First-principles data

[LDA (VWN)] L12 PdPt3(111) surface, 9.1 Å film: electronic density of states near the Fermi level (within about 0.2 eV) = 2.025 states/eV per atom
[DFT-r2SCAN] hexagonal dilithium peroxide (space group P6_3/mmc, hexagonal), neutral oxygen monovacancy (V_{O}), 32-atom cell, Li-rich: E_f = -2.2 eV
[WC] Li2AgIn (space group F-43m, cubic), neutral lithium-on-indium antisite (Li_{In}), 32-atom cell: electronic density of states near the Fermi level (within about 0.4 eV) = 0.318 states/eV per atom
[DFT-PBEsol] LiMg2Sn (space group Cm, monoclinic) (remark: doubtful: it includes the strain energy of another functional's geometry): formation energy per atom = -0.1 eV per atom
[PBE+D3(BJ)] face-centered tetragonal indium metal(001) surface, 6.5 Å film: workfunction = 4.1 eV [experiment: In (I4/mmm): work function = 4.12 eV]
[DFT (LDA)] ordered AlP0.6As0.4 (space group R3m, rhombohedral): theoretical widest gap in the density of states around EF = 1.358 eV, theoretical energy gap between occupied and unoccupied states = 1.358 eV
[DFT-PBE] InGaAsSb (space group R3m, rhombohedral), substitutional mercury impurity at the indium site (Hg_{In}), 1 in 7: cell length a = 4.376 angstrom, unit-cell parameter c = 21.59 angstrom, average bond length at the dopant site (4 nearest neighbors) = 2.716 angstrom, ΔV_atom/V_atom = -0.160 %
[DFT-PBEsol] AuCuSn2 (space group P-6m2), (11-20) surface, 8.5 Å film (remark: doubtful): electronic density of states near the Fermi level (within about 0.2 eV) = 0.374 states/eV per atom
[DFT (LDA)] 1T-vanadium(IV) telluride (space group P-3m1, trigonal), nanosheet, 2 layers: total magnetic moment per atom = 0.2 μ_B/atom
[DFT-r2SCAN] moly disulfide (MoS2), nanosheet: electron affinity = 4.4 eV
[EAM (force field)] CoPtNi (space group Imm2), (010) surface, 5.4 Å film: surface energy = 2.4 J/m^2
[DFT-PBEsol] ordered Si0.5Ge0.5 (space group Pm, monoclinic), neutral silicon-on-germanium antisite (Si_{Ge}) (site 3 of 4), 32-atom cell: theoretical widest gap in the density of states around EF = 0.274 eV, theoretical energy gap between occupied and unoccupied states = 0.274 eV [experiment: Si0.5Ge0.5 (alloy, amorphous): optical gap = 1.45 eV (film, hydrogenated a-Si,Ge:H, about 50 at.% Ge, glow discharge, Tauc plot)]